Calculations on LuAc₃Te₆ (#167) with r²SCAN+D4 yield an average volume per atom of 35.2 Å³/atom.
Calculations on BeVO2(AsO4) (P1) with r2SCAN meta-GGA yield a ΔEf of -2.13 eV/atom.
Calculations on Na₃AlP₂ (#72) with DFT (PBE) yield an average volume per atom of 22.8 Å³/atom. In experiments on it, the volume is 22.63 Å³/atom (diffraction).
Calculations on LaPd4Sb12 (Im-3) with r2SCAN meta-GGA yield a rigidity modulus of 19 GPa and a modulus of elasticity of 53 GPa.
Calculations on Cr₂V₃Se₆ (#162) with r2SCAN meta-GGA yield a ΔEf of -0.95 eV/atom.
Calculations on K₂PdF₄ (potassium tetrafluoropalladate(II)) (#12) with r²SCANh yield a magnetic moment of 0.00 Bohr magnetons per atom.
With r2SCAN meta-GGA, we obtain for ReOs₃B₂ (#156) a ρ of 18.64 g/cm³, a decomposition energy ΔEd (compound minus competing phases) of 61 meV atom⁻¹, a cohesion energy of 7.55 eV/atom and a N(EF) of 0.38 per eV per atom.
Calculations on MnF₃ (manganese(III) fluoride) (#12) with r²SCANh yield a calculated minimum direct energy gap of 3.31 eV and a ρ of 3.92 g/cm³. In experiments on MnF3 (triclinic, distorted rhombohedral, P-1), the density is 3.66 g/cm³ (powder, X-ray diffraction).
With r2SCAN meta-GGA, we obtain for LaCeIr₄ (#216) a compression modulus of 187 GPa.
With r²SCAN+rVV10, we obtain for KN₃ (potassium azide) (#166) a magnetic moment of 0.00 Bohr magnetons per atom.
Calculations on LiFe₂P₂ (#115) with r2SCAN meta-GGA yield an average volume per atom of 17.3 Å³/atom.
With r2SCAN meta-GGA, we obtain for LiAuF4 (I4/mcm) a ρ of 6.32 g/cm³, a decomposition energy ΔEd (compound minus competing phases) of 50 meV atom⁻¹ and a cohesion energy of 3.29 eV/atom.